## aluminum tetraoxycarbide (Cmc21, No. 36), +4.5% shear strain between [010] and [100]
r²SCAN results
E_onset (α = 10 μm⁻¹): 5.589 eV
spectral reflectance at 589 nm: 8.360 %
refractive index at 589 nm: 1.813
extinction coefficient k at 589 nm: 0.000
refractive index at 193 nm: 2.280
extinction coefficient k at 193 nm: 0.394
experiment: unstrained Al4CO4 (orthorhombic): refractive index = 2.01 (at 589 nm, greatest principal value)

## AlPt8 (I4/mmm, No. 139), -3% uniaxial strain along [001]
r²SCAN results
average transverse strain: 1.333 %

## IrRhZnAl (P42/mmc)
RPA@r²SCAN results
energy relative to the ordered F-43m structure: 26.51 meV atom⁻¹

## K2Ba2SbBi (P4mm)
PBEsol results
remark: doubtful
⟨ε∞⟩: 7.245
n_avg (long-wavelength limit, mean over directions): 2.692

## MnNi5 (Cmmm, No. 65)
BEEF-vdW results
D(E) averaged from about 0.2 eV below to about 0.2 eV above EF: 1.009 states/eV per atom
spin polarization ratio near the Fermi energy: -30.90 %
largest on-site spin moment: 3.196 μ_B

## iron platinum (Pmma, No. 51)
r²SCAN results
D(E) averaged from about 0.4 eV below to about 0.4 eV above EF: 0.711 states/eV per atom
largest on-site spin moment: 3.201 μ_B
experiment: FePt (P4/mmm): ordered moment = 2.8 μB (for Fe)

## MgCdGe (F-43m)
HSE06 results
mean atomic volume: 22.2 Å³/atom

## calcium cyanamide (P63/mmc, No. 194)
r²SCAN results
elastic stiffness c13: 55.76 GPa
elastic stiffness c33: 218.5 GPa
elastic stiffness c44: 4.66 GPa
ν_VRH: 0.389

## IrTi (Pm-3m, No. 221)
vdW-DF3-opt1 results
mean atomic volume: 14.8 Å³/atom
experiment: IrTi (P4/mmm): volume = 15.21 Å³/atom (diffraction)

## GdCoPb5 (P4/mmm), -1% biaxial strain in the (001) plane
PBEsol results
D(E) averaged from about 0.2 eV below to about 0.2 eV above EF: 0.707 states/eV per atom
spin polarization ratio near the Fermi energy: -22.79 %
largest on-site spin moment: 6.920 μ_B
E(ε) − E(0): 1.501 meV atom⁻¹
average in-plane stress (tensile positive): -0.899 GPa

## 2H-CuGaO2 (P63/mmc), +2% uniaxial strain along [0001]
PBEsol+D3(BJ) results
electron effective mass: 0.44 mₑ

## Ta2O5 (C2/m), +1.6% uniaxial strain along [001]
DD-r²SCANH results
theoretical energy gap: 6.00 eV
experiment: unstrained Ta2O5 (phase not stated): band gap = 3.9 eV

## Cu4Ge4La3 (I-43m, No. 217)
SevenNet-l3i5 (machine-learned potential) results
polycrystalline longitudinal elastic wave velocity vl: 3.779 km/s
transverse sound velocity vt of the polycrystalline aggregate: 1.765 km/s
θD from the mean sound velocity: 218.0 K

## GeTa2 (I4/mmm, No. 139)
r²SCAN+SOC results
mean atomic volume: 17.0 Å³/atom

## Ba6SSe3Te2 (C2/m, No. 12), -1.6% biaxial strain in the (100) plane
r²SCAN results
mean atomic volume: 37.5 Å³/atom

## Ca3Mg2Au2P4 (P-3m1)
r²SCAN results
mean atomic volume: 21.2 Å³/atom

## Mn2Sn (P-62m, No. 189), on the lattice of Mn2Ge
PBEsol results
mean nearest-neighbour distance: 2.447 Å
Sn-site bond length averaged over the 9 nearest neighbours: 2.492 Å

## TiAu2In (P4/mmm)
HSE06 results
mean atomic volume: 18.4 Å³/atom
experiment: TiAu2In (Fm-3m): volume = 17.38 Å³/atom (diffraction)

## CoPd2Sc4Zn (R-3m, No. 166)
HISS+SOC results
remark: doubtful: the cells may be in different spin or electronic states, so their differences needn't come from the stated change
D(E) averaged from about 0.2 eV below to about 0.2 eV above EF: 0.514 states/eV per atom

## Ag3CoNi12 (P4/mmm, No. 123)
HSE06 results
remark: doubtful: the cells may be in different spin or electronic states, so their differences needn't come from the stated change
magnetic moment per atom: 0.66 μ_B/atom

## B2 IrAl (Pm-3m), +1.5% biaxial strain in the (111) plane, other dimensions held
optB88-vdW results
theoretical energy gap: 0.00 eV

## titanium disulfide (P63/mmc, No. 194)
rev-vdW-DF2 results
mean atomic volume: 19.0 Å³/atom
experiment: TiS2 (C2/m): volume = 39.12 Å³/atom (diffraction)

## tungsten digermanide (I4/mmm, No. 139), +2.4% biaxial strain in the (110) plane
HSE12s results
mean atomic volume: 15.5 Å³/atom

## cyanogen (Pbca, No. 61), at 1 GPa
LDA results
electron effective mass: 2.20 mₑ